First-principles data

- In$_{2}$ScYN$_{4}$ in I$\bar{4}$m2, No. 119: HSE06 onset of strong absorption (10 per μm) 3.667 eV, reflectance at 589 nm 22.52 %, refractive index at 589 nm 2.806, extinction coefficient at 589 nm 0.000, refractive index at 193 nm 2.494, extinction coefficient at 193 nm 1.780
- TaCo$_{2}$Si$_{2}$ in I4/mmm, No. 139, under biaxial strain of +2.4% in the (100) plane, other dimensions fixed: r2SCAN density of states within about 0.2 eV of the Fermi level 0.450 states/eV per atom, energy relative to the unstrained cell 22.71 meV/atom, mean in-plane stress, positive in tension 11.62 GPa
- NiSrBaSbO$_{6}$ in F$\bar{4}$3m, No. 216: LDA density of states within about 0.2 eV of the Fermi level 0.235 states/eV per atom
- Cu$_{2}$AlYO$_{2}$Se$_{2}$ in P4mm, No. 99: MACE-MPA-0 (machine-learned potential) (remark: without LO-TO splitting) top optical phonon 593 cm-1
- Sn$_{4}$Mn$_{4}$YCe$_{2}$ in Immm, No. 71: PET-OMat-S (machine-learned potential) bulk modulus 58 GPa
- Sc4GeSe3 in Cmmm: r2SCAN volume 20.7 Å³/atom
- Sc5Sb4Se in I4/m: SOGGA density of states within about 0.2 eV of the Fermi level 0.274 states/eV per atom
- MoMn$_{2}$N in R3m, No. 160, (11$\bar{2}$0) plane strained biaxially by +1%: HISS calculated band gap 0.00 eV
- NiRu$_{3}$ in Imm2, No. 44: r2SCAN density of states within about 0.2 eV of the Fermi level 1.014 states/eV per atom, mean Fermi velocity 3.553 10⁵ m/s, shear modulus (Hill average) 141.8 GPa, Young's modulus (Hill average) 368.6 GPa, Poisson's ratio (Hill average) 0.299, longitudinal speed of sound in a polycrystal 6.508 km/s
- Al$_{3}$Pt$_{2}$ in P$\bar{3}$m1, No. 164, -1.2% uniaxial deformation along [0001]: PET-OMat-S (machine-learned potential) lowest optical phonon at the zone centre (negative if imaginary) 106.5 cm⁻¹
- Zn$_{5}$Hg$_{2}$S$_{5}$Se$_{2}$ in R3m, No. 160, under biaxial strain of +1.6% in the (0001) plane, other dimensions fixed: PBEsol hole mass (harmonic mean over directions) 0.258 m_e, energy relative to the unstrained cell 4.803 meV/atom, mean in-plane stress, positive in tension 2.280 GPa
- MgSn5S6 in C2/m: optPBE-vdW (remark: doubtful: it includes the strain energy of another functional's geometry) energy of formation -0.71 eV/atom
- Au$_{2}$Na$_{2}$SeS$_{5}$ in C2, No. 5: r2SCAN volume 24.2 Å³/atom
- Rb2AgBiBr6 in Fm-3m, +1% uniaxial strain along [111]: r2SCAN volume 36.0 Å³/atom
- lead iron tantalate (Pb$_{2}$FeTaO$_{6}$) in P4/mmm, No. 123: MS2 (remark: not the ground state; doubtful: the run may have ended in a false, metastable or unconverged electronic or spin state) density of states within about 0.2 eV of the Fermi level 0.126 states/eV per atom, spin polarisation near the Fermi level -84.73 %, largest spin moment on one atom 0.846 μB; vs expt.: Pb2FeTaO6 (alloy, R3m): ordered moment 3.08 μB (for Fe, 10 K, neutron powder diffraction)
- TiS$_{2}$O$_{6}$ in P$\bar{3}$m1, No. 164: LDA energy of formation -2.08 eV/atom